Simulation summary

[GGA-PBEsol] HfO₂ (Pca2₁, No. 29), +3.6% shear deformation between [100] and [010]: computed lowest direct bandgap = 4.542 eV; vs experiment: unstrained HfO2 (phase not stated): smallest direct gap 5.9 eV
[HSE] Mo₄NbTi (Cmm2, No. 35): computed Eg = 0.00 eV
[LDA] AsNO (Cc, No. 9): mean atomic volume = 14.3 Å3/atom
[GGA-PBEsol] Ir₂MoZn (P4/mmm, No. 123) (remark: without LO-TO splitting): highest optical phonon frequency at Γ = 239 1/cm
[r²SCAN] Al₂BLuOs₂ (P4/mmm, No. 123): mean atomic volume = 15.6 Å3/atom
[GGA-PBEsol] Hg2SeTe (R3m), +4.5% biaxial strain in the (11-20) plane: mean atomic volume = 33.1 Å3/atom
[revM06] AgO₄PZn (I-4, No. 82), +1.6% (001) biaxial strain, out-of-plane dimension fixed: computed Eg = 5.79 eV
[HISS] CNSi₂Zr₄ (P-3m1, No. 164): computed Eg = 0.00 eV
[r²SCAN] BaCu₂P₄ (Fddd, No. 70): computed Eg = 0.44 eV
[r²SCAN] FeKLu₂O₆ (R-3, No. 148): maximum site-projected spin moment = 2.516 μ_B
[GW (G₀W₀@r²SCAN)] Au₂Ba₄O₆S₂Sr (C2/m, No. 12): computed Eg = 2.69 eV
[r²SCAN+rVV10] As₂BRb₃ (C2/c, No. 15), P = 4.5 GPa: mean atomic volume = 28.6 Å3/atom; vs experiment: As2BRb3 (C2/c) at ambient pressure: volume 34.62 Å³/atom (diffraction)